First-principles data

CHGNet 0.3.0+D3(BJ) (machine-learned potential) gives rhombohedral NiBr2 (space group R-3m, No. 166) (remark: without LO-TO splitting) a highest zone-center phonon of 156 cm-1.

GFN1-xTB (tight binding) gives hcp Ru (space group P63/mmc) (-1.5% biaxial strain in the (10-10) plane) (remark: without LO-TO splitting) a highest zone-center phonon of 232 cm-1.

PET-OMat-S (machine-learned potential) predicts that cubic Ca3CSe (space group Pm-3m, No. 221) (remark: without LO-TO splitting) has a highest zone-center phonon of 374 cm-1.

PET-MAD-S 1.6 (machine-learned potential) gives trigonal Sc2InN3 (space group P-3m1, No. 164) (+2.4% (0001) biaxial strain, out-of-plane dimension fixed) (remark: without LO-TO splitting) a highest zone-center phonon of 609 cm-1.

PET-OMat-S (machine-learned potential) gives TaTi2RuO8 (space group Pmmm) (remark: without LO-TO splitting) a highest zone-center phonon of 739 cm-1.

PBE predicts that orthorhombic Sr3CaSe4 (space group Cmmm, No. 65) (-1.6% (001) biaxial strain) (remark: without LO-TO splitting) has a highest zone-center phonon of 195 cm-1.

PBE predicts that rhombohedral Sr4PdO6 (space group R-3c, No. 167) (remark: without LO-TO splitting) has a highest zone-center phonon of 501 cm-1.

MACE-MPA-0 (machine-learned potential) predicts that In3GaAl2Sb6 (space group P-4m2) (+1% biaxial strain in the (001) plane) (remark: without LO-TO splitting) has a highest zone-center phonon of 279 cm-1.

PET-OMat-S (machine-learned potential) gives L12 FePd3 (space group Pm-3m) (remark: without LO-TO splitting) a highest zone-center phonon of 207 cm-1.

LDA gives tetragonal Pb2ZrSnO6 (space group P4mm, No. 99) (remark: without LO-TO splitting) a highest zone-center phonon of 788 cm-1.

PBE gives TaMo (space group Pm-3m) (+1.5% biaxial strain in the (111) plane, other dimensions held) (remark: without LO-TO splitting) a highest zone-center phonon of 211 cm-1.

PBE predicts that InN (remark: without LO-TO splitting) has a highest zone-center phonon of 539 cm-1. In the lab, InN (F-43m) shows a highest zone-centre phonon of 457 cm⁻¹ (film, Raman scattering).

revPBE predicts that rhombohedral KNbO3 (space group R3m) (remark: without LO-TO splitting) has a highest zone-center phonon of 591 cm-1. In the lab, KNbO3 (R3m) shows a highest zone-centre phonon of 600 cm⁻¹ (A1(TO) frequency).

LDA gives a two-dimensional structure of Sb2SeTe2 (+3.6% in-plane biaxial strain) (remark: without LO-TO splitting) a highest zone-center phonon of 172 cm-1.

rSCAN gives rock-salt CsCl (space group Fm-3m) (remark: without LO-TO splitting) a highest zone-center phonon of 101 cm-1. In experiments on CsCl (Pm-3m), the highest zone-centre phonon is 101 cm⁻¹ (film, far-infrared transmission).

PET-OMat-S (machine-learned potential) predicts that K4SnP2 (space group R-3m) (remark: without LO-TO splitting) has a highest zone-center phonon of 266 cm-1.